Simulation summary

| crystal | symmetry | case | expt. | method | remark | result |
|---|---|---|---|---|---|---|
| BaSrTi₂O₆ (BST50) | Fm3̄m | - | - | DFT-PBE | - | average volume per atom 12.7 Å3/atom |
| CoPtNi₂Si₄ | Pm | - | - | r2SCAN+rVV10 | - | near-Fermi-level density of states (DOS, window half-width ≈ 0.4 eV) 0.271 states/eV per atom |
| NaFeAs (sodium iron arsenide) | P4/nmm | W atom occupying a Na lattice site, 1 in every 8 substituted | - | DFT-PBE | - | cell length a 3.907 Å; c-axis lattice parameter 7.055 Å; average distance from the impurity site to the 9 nearest atoms 2.625 Å; ΔV_atom/V_atom -1.302 % |
| Ti₃GeO₈ | Imm2 | - | - | DFT (LDA) | - | heat of formation -2.97 eV atom⁻¹ |
| Hf2SnS6 | C2/m | - | - | r2SCAN+rVV10 | - | reciprocal of the direction-averaged inverse hole effective mass 0.664 m0 |
| ZrTiSi₂ | Pmn2₁ | (010) surface plane, slab thickness = 20.3 Å | - | DFT-PBEsol | doubtful: it includes the strain energy of another functional's geometry | surface energy σ 2.63 J/m² |
| In₅GaTe₃Se₃ | Cm | - | - | r2SCAN+D3(BJ) | - | m_e* 0.11 m0 |
| GaAlSb₂ | R3m | (112̄0) surface plane, slab thickness = 13.2 Å | - | HSE06@PBE | - | calculated lowest direct band-gap energy E_dir 1.262 eV |
| GaAlAsSb | P3m1 | O atom occupying an As lattice site (next to 4 Al), 25% O substitution | - | DFT-PBE | - | cell length a 4.252 Å; c-axis lattice parameter 13.29 Å; average distance from the impurity site to the 4 nearest atoms 2.340 Å; ΔV_atom/V_atom -3.088 % |
| w-boron nitride | - | Al atom occupying a B lattice site, 1 in every 24 substituted | undoped BN (hexagonal, P63/mmc): band gap = 5.9 eV | DFT-PBE | - | calculated maximum bandgap in the neighbourhood of the Fermi energy 5.170 eV; calculated HOMO-LUMO gap 5.170 eV |
| MgZnSe2 | P3m1 | - | - | PBE+D3(BJ) | - | calculated lowest direct band-gap energy E_dir 1.536 eV |
| spinel ZnCr₂Se₄ | - | - | ordered moment = 3 μB (for Cr, 4.2 K) | DFT (LDA) | doubtful: the moment doesn't fit the electron count, so bands are partly filled on this k-mesh | largest on-site spin moment 3.289 Bohr magnetons |
| PdTeSe | P3m1 | S atom occupying a Se lattice site, 1 in every 9 substituted | - | DFT (r2SCAN) | - | cell length a 3.916 Å; c-axis lattice parameter 5.042 Å; average distance from the impurity site to the 3 nearest atoms 2.486 Å; ΔV_atom/V_atom -0.658 % |
| HfZrN₂ | C2/m | - | - | DFT (r2SCAN) | - | heat of formation -2.00 eV atom⁻¹ |
| wurtzite cadmium telluride | P6₃mc | (112̄0) surface plane, slab thickness = 4.7 Å | CdTe (P63mc): band gap = 1.47 eV (film, UV-Vis absorption) | DFT-PBEsol | - | calculated lowest direct band-gap energy E_dir 2.196 eV |
| SnGeSi₄ | P1̄ | neutral vacant Ge site, relative to the pure elements, supercell of 36 atoms | - | PET-OMAD-S (machine-learned potential) | - | defect formation enthalpy ΔH_f 2.37 eV |
| Pb₃Sn₂S₅ | C2/m | I atom occupying a S lattice site (site 2 of 3), 1 in every 15 substituted | - | DFT-PBE | - | cell length a 14.08 Å; lattice constant b 4.241 Å; c-axis lattice parameter 10.46 Å; average distance from the impurity site to the 6 nearest atoms 3.287 Å; ΔV_atom/V_atom 2.833 % |
| TaMoN₂ | Pmm2 | - | - | DFT (LDA) | - | near-Fermi-level density of states (DOS, window half-width ≈ 0.4 eV) 0.373 states/eV per atom |
| CdCl2 | R-3m | sheet, 3 layers | - | DFT (r2SCAN) | doubtful | reciprocal of the direction-averaged inverse hole effective mass 1.119 m0 |
| Ga₂NP | Pmn2₁ | (100) surface plane, slab thickness = 7.0 Å | - | DFT-PBEsol | - | ionisation energy 5.62 eV |
| LiZnSb (lithium zinc antimonide) | P6₃mc | (112̄0) surface plane, slab thickness = 4.3 Å | - | DFT (LDA) | - | surface energy σ 0.66 J/m² |
| In (indium) | Im3̄m | (001) surface plane, slab thickness = 7.6 Å | In (I4/mmm): work function = 4.09 eV (polycrystal, photoelectric effect) | revPBE | - | WF 3.78 eV |
| SnSi₃ | Fmm2 | (010) surface plane, d_slab = 9.6 Å, hydrogen termination | - | DFT-PBEsol | doubtful: it includes the strain energy of another functional's geometry | surface energy γ relative to the bulk crystal and gas-phase H₂ 0.309 J/m² |
| Sc₂TaNbO₈ | P1 | - | - | DFT-PBE | - | m_e* 1.66 m0 |